| crystal | symmetry | case | method | cell volume per atom [A^3/atom] | experiment |
|---|---|---|---|---|---|
| LiNbO3-type FeInO3 | R3c | - | HSE06 | 11.3 | FeInO3 (P63/mmc): volume = 11.67 Å³/atom (296 K, diffraction) |
| BaLu2S4 | Cmcm | - | r²SCAN+rVV10 | 24.3 | BaLu2S4 (Pnma): volume = 24.44 Å³/atom (293 K, diffraction) |
| Mn2O(AsO4) | C2/c | - | r²SCAN+U | 12.4 | - |
| TaPt3 | P6_3/mmc | - | PBE | 15.9 | TaPt3 (Pmmn): volume = 15.39 Å³/atom (diffraction) |
| ThZrN2 | R-3m | - | r2SCAN | 14.3 | - |
| Na9(N3)I8 | Immm | - | PBE | 31.4 | - |
| Sr2Cu2O5 | P4/mmm | - | PBEsol | 12.2 | - |
| NaReO(PO4) | C2/c | - | r2SCAN | 11.7 | - |
| TiCoSi | Pnma | without spin polarization | r2SCAN | 12.8 | - |
| UCr2Si2 | I4/mmm | - | r2SCAN | 17.0 | volume = 16.09 Å³/atom (diffraction) |
| lithium metagermanate | P2_1/c | - | PBEsol | 11.1 | Li2GeO3 (Cmc21): volume = 10.66 Å³/atom (diffraction) |
| KNaHgTe2 | P2/m | - | r2SCAN | 34.8 | - |
| SrCuScSe3 | Cmcm | - | HSE06 | 22.8 | - |
| CaYCu4 | Imm2 | - | r2SCAN | 17.9 | - |
| Y3Bi5Se12 | Pm | - | r²SCAN+rVV10 | 29.0 | - |
| Lu4MnS7 | Cm | - | r2SCAN | 20.8 | - |
| Fe8Ir3Al | Imm2 | - | r2SCAN | 12.7 | - |
| D03-ordered Fe3Co | - | - | r2SCAN | 11.4 | - |
| K3Os2O7 | I4/mmm | - | r2SCAN | 13.3 | - |
| CaNiSi | Pnma | - | r2SCAN | 16.9 | - |
| MnAs2 | P21/c | - | r2SCAN | 18.7 | - |
| Hg2SiO4 | I4_1/a | - | r²SCAN+U | 17.7 | - |
| Ta2Nb2B3C | Cmcm | - | PBE | 11.4 | - |
| UNI | P4/nmm | - | r²SCAN+rVV10 | 24.0 | volume = 24.43 Å³/atom (diffraction) |
| Mn2Fe3Ti3O12 | P1 | - | r²SCAN+U | 10.6 | - |
| chromium thiochloride | P3m1 | - | r²SCAN+rVV10 | 19.7 | - |
| CaPbP2Se6 | P2_1 | - | r²SCAN+rVV10 | 25.4 | - |
| FeNiAs | P4/nmm | - | PBE | 12.8 | - |
| MgV2O3 | Immm | - | r²SCAN+U | 9.8 | - |
| half-Heusler MgCuBi | - | - | r²SCAN+rVV10 | 21.2 | - |
| V9Ir7 | I4/mmm | - | PBE | 13.9 | - |
| NaLaAs2 | P2_1/m | - | HSE06 | 24.5 | - |